At the hybrid DFT (HSE06) level, Mo12S15Br (R3) shows a theoretical largest Eg near the Fermi energy of 0.735 eV and a theoretical energy gap between occupied and unoccupied states of 0.000 eV. At the DFT (r2SCAN) level, Te(Se) in Mg6S5Se (C2/m, no. 12) (1 out of 6) shows a theoretical largest Eg near the Fermi energy of 2.990 eV and a theoretical energy gap between occupied and unoccupied states of 2.990 eV. According to HISS, Te(S) (next to 1 Ag, 2 Cr and 1 Ti) in AgCrTiS4 (I212121, no. 24) (1 out of 16) has a theoretical largest Eg near the Fermi energy of 0.691 eV, a theoretical energy gap between occupied and unoccupied states of 0.691 eV, a total spin magnetic moment of the cell of 12 μB and a highest spin moment of any atom of 2.990 μB. According to r2SCAN+rVV10, Sn(Al) in Al6Ge5 (R-3c, no. 167) (1 out of 24) has a theoretical largest Eg near the Fermi energy of 0.481 eV and a theoretical energy gap between occupied and unoccupied states of 0.000 eV. According to DD-RSH-CAM, Sn(Ge) in Ge2N2O (Cm, no. 8) (1 out of 12) has a theoretical largest Eg near the Fermi energy of 5.426 eV and a theoretical energy gap between occupied and unoccupied states of 5.426 eV. At the HISS level, Tl(Si) (site 1 of 2) in beta-B3Si (1 out of 16) (remark: doubtful: the cell isn't fully relaxed) shows a theoretical largest Eg near the Fermi energy of 1.004 eV, a theoretical energy gap between occupied and unoccupied states of 1.004 eV, a total spin magnetic moment of the cell of 1 μB and a highest spin moment of any atom of 0.142 μB. Measurements on undoped B3Si (Imma) find a band gap of 2.0 eV (diffuse reflectance). According to hybrid DFT (HSE06), neutral Li(i) in ordered Mg0.4Cd0.6Se0.4Te0.6 (Cm, no. 8) (30 atoms per supercell) has a theoretical largest Eg near the Fermi energy of 1.800 eV and a theoretical energy gap between occupied and unoccupied states of 0.000 eV. According to r2SCANh, Pb(Na) in NaBeAs (P63/mmc, no. 194) (1 out of 8) has a theoretical largest Eg near the Fermi energy of 1.049 eV, a theoretical energy gap between occupied and unoccupied states of 0.000 eV, a total spin magnetic moment of the cell of 1 μB and a highest spin moment of any atom of 0.167 μB. According to DFT (r2SCAN), Mg(Li) in LiZrPdAl (F-43m, no. 216) (1 out of 8) has a theoretical largest Eg near the Fermi energy of 0.520 eV and a theoretical energy gap between occupied and unoccupied states of 0.000 eV. According to hybrid DFT (HSE06), neutral V(Cd) (site 2 of 5) in Cd5ZnS5Se (Cm, no. 8) (36 atoms per supercell) has a theoretical largest Eg near the Fermi energy of 2.125 eV and a theoretical energy gap between occupied and unoccupied states of 0.000 eV. At the DFT (LDA) level, ordered Ga0.8Al0.2P0.4As0.6 (Imm2, no. 44) shows a theoretical largest Eg near the Fermi energy of 0.968 eV and a theoretical energy gap between occupied and unoccupied states of 0.968 eV. According to DFT (PBEsol), Hg(Al) in CsAlF4 (P-62m, no. 189) (1 out of 6) has a theoretical largest Eg near the Fermi energy of 4.258 eV and a theoretical energy gap between occupied and unoccupied states of 0.420 eV. According to DFT (PBEsol), C(N) (site 3 of 4) in ordered Sc0.625Al0.375N (R-3m, no. 166) (C doping level: 4.17%) has a theoretical largest Eg near the Fermi energy of 0.244 eV and a theoretical energy gap between occupied and unoccupied states of 0.000 eV. According to hybrid DFT (HSE06), Y(In) (4-fold site) in InTe (I4/mcm, no. 140) (1 out of 16) has a theoretical largest Eg near the Fermi energy of 0.452 eV and a theoretical energy gap between occupied and unoccupied states of 0.452 eV. Experiment gives undoped InTe (I4/mcm) a band gap of 0.22 eV (polycrystal, optical absorption). According to DFT (PBEsol), neutral V(F) (site 1 of 3) in cryolite (Na3AlF6) (40 atoms per supercell) has a theoretical largest Eg near the Fermi energy of 5.152 eV and a theoretical energy gap between occupied and unoccupied states of 0.744 eV. At the DFT (PBEsol) level, Ta(V) in CsVN2 (Fd-3m, no. 227) (1 out of 8) shows a theoretical largest Eg near the Fermi energy of 0.658 eV and a theoretical energy gap between occupied and unoccupied states of 0.658 eV. At the hybrid DFT (HSE06) level, Ba2ZnO2Cl2 (C2/m, no. 12) shows a theoretical largest Eg near the Fermi energy of 5.455 eV and a theoretical energy gap between occupied and unoccupied states of 5.455 eV. At the PBEsol+D3 level, ordered Cd0.25Zn0.75S0.5Se0.5 (P-4m2, no. 115) shows a theoretical largest Eg near the Fermi energy of 1.394 eV and a theoretical energy gap between occupied and unoccupied states of 1.394 eV. At the HSEsol level, Ge(O) (4-fold site) in perovskite YGaO3 (Pnma, no. 62) (1 out of 24) shows a theoretical largest Eg near the Fermi energy of 2.559 eV and a theoretical energy gap between occupied and unoccupied states of 2.559 eV. At the WC level, K2PbSnAs2 (P3m1, no. 156) shows a theoretical largest Eg near the Fermi energy of 0.330 eV and a theoretical energy gap between occupied and unoccupied states of 0.330 eV. According to hybrid DFT (HSE06), Ga substituting for Zn (site 3 of 5) in MgZn5O6 (Pm) (1 in 10) has a theoretical largest Eg near the Fermi energy of 2.297 eV and a theoretical energy gap between occupied and unoccupied states of 0.000 eV. According to DFT (PBEsol), Te substituting for S (site 3 of 5) in Mg2Pb4S5Se (Pmm2) (1 in 20) has a theoretical largest Eg near the Fermi energy of 0.466 eV and a theoretical energy gap between occupied and unoccupied states of 0.466 eV. At the r2SCANh level, Ca(Cd) in chalcopyrite CdSiAs2 (I-42d, no. 122) (1 out of 8) shows a theoretical largest Eg near the Fermi energy of 1.558 eV and a theoretical energy gap between occupied and unoccupied states of 1.558 eV. When undoped CdSiAs2 (chalcopyrite, I-42d) is measured, the band gap is 1.55 eV (298 K, direct). According to mBEEF, N(S) (site 1 of 6) in Hg2Zn5S6Se (Cm, no. 8) (N doping level: 16.7%) (remark: doubtful: the moment doesn't fit the electron count, so bands are partly filled on this k-mesh) has a theoretical largest Eg near the Fermi energy of 1.087 eV and a theoretical energy gap between occupied and unoccupied states of 0.000 eV.